crystal	space group	case	functional	remark	result	lab value
LuBi2O4Cl	P4/mmm	-	r2SCAN+rVV10	-	K0 86 GPa	-
B2 FeCo	Pm-3m	-	r2SCAN meta-GGA	-	largest site-resolved magnetic moment 3.09 Bohr magnetons; magnetization 2.46 T; absolute spin polarisation at the Fermi level 18 %; energy change from FM to the most stable non-FM ordering 339 meV per magnetic atom	ordered moment 2.9 μB (for Fe), saturation magnetisation 2.433 T (wairauite)
Ce2Ni2Sn	Immm	-	r2SCAN meta-GGA	-	calculated bandgap 0.0 eV	-
monoclinic FeCuF6	P21/c, monoclinic	-	r2SCAN+U	-	density 3.97 g/cm^3; energy above the convex hull of competing phases -12 meV/atom	-
cubic Ag3K3As2	I-43m, cubic	-	r2SCAN meta-GGA	-	density 4.47 g/cm^3; energy above the convex hull of competing phases 196 meV/atom; energy of cohesion 2.36 eV atom⁻¹	-
tetragonal AlEu2O3N	I4mm, tetragonal	-	r2SCAN meta-GGA	-	cell volume per atom 12 Å³ per atom	-
orthorhombic PtY2As	Cmcm, orthorhombic	-	r2SCAN+rVV10	-	calculated bandgap 0.0 eV	-
trigonal Cu3CsS2	P-3m1, trigonal	-	r2SCAN+rVV10	-	cell volume per atom 26 Å³ per atom	-
NiMnAc2O6	R-3	-	HSE06 hybrid DFT	-	HSE06 band gap 2.40 eV	-
monoclinic NaSb	P21/c, monoclinic	-	DD-r2SCANH with spin-orbit coupling	-	calculated bandgap 1.1 eV	band gap 0.8 eV (monoclinic, approximate)
orthorhombic Fe3As2P4	Pnnm, orthorhombic	compare: mixture	DFT (PBEsol)	-	band gap calculated with the PBEsol functional 0.32 eV	-
trigonal V6Nb8K8O39	P-3m1, trigonal	-	r2SCAN+rVV10	-	ΔHf -2.7 eV atom⁻¹	-
rhombohedral MgIn2S4 (magnesium indium sulfide)	R-3m, rhombohedral	-	r2SCAN+rVV10	-	cell volume per atom 24 Å³ per atom	MgIn2S4 (Fd-3m): volume 21.80 Å³/atom (diffraction)
monoclinic Fe3AgO6	C2/m, monoclinic	-	r2SCAN+U	-	largest site-resolved magnetic moment 3.95 Bohr magnetons; magnetization 0.28 T; energy change from FM to the most stable non-FM ordering -15 meV per magnetic atom	-
cubic SnHfBa2O6	Fm-3m, cubic	-	HSE06 hybrid DFT	-	cell volume per atom 14 Å³ per atom	-
trigonal U5ON3	P3m1, trigonal	-	r2SCAN meta-GGA	the crystal is unstable	energy released upon reaction with solid Fe 0.00 eV atom⁻¹	-
orthorhombic Co2F7	C2221, orthorhombic	-	r2SCAN+U	-	density 3.94 g/cm^3; energy above the convex hull of competing phases 42 meV/atom	-
rhombohedral Nb2Ta2YN5	R-3m, rhombohedral	-	DFT (PBE)	-	net magnetic moment μ 0.0 μ_B/atom	-
rhombohedral ZnK4As2	R-3m, rhombohedral	-	HSE06 hybrid DFT	-	calculated bandgap 1.4 eV	-
orthorhombic MgLi4Se3	Imm2, orthorhombic	-	HSE06 hybrid DFT	-	calculated Eg (direct) 4.07 eV; density 2.93 g/cm^3; energy above the convex hull of competing phases 20 meV/atom	-
tetragonal MnCuF4	I4/mcm, tetragonal	-	r2SCAN+rVV10	-	density 4.88 g/cm^3; energy above the convex hull of competing phases -15 meV/atom; energy of cohesion 4.25 eV atom⁻¹	-
orthorhombic AlNiLu	Pnma, orthorhombic	-	r2SCAN meta-GGA	-	calculated bandgap 0.0 eV	AlNiLu (P-62m): band gap 0 eV (a metal, no gap)
tetragonal HgLi2O2	I4/mmm, tetragonal	-	HSE06 hybrid DFT	-	ΔHf -1.4 eV atom⁻¹	-
monoclinic BaI2·2H2O	C2/c, monoclinic	-	r2SCAN+rVV10	-	ΔHf -1.4 eV atom⁻¹	formation enthalpy -1218 kJ/mol for BaI2(H2O)2 (monoclinic, 298 K)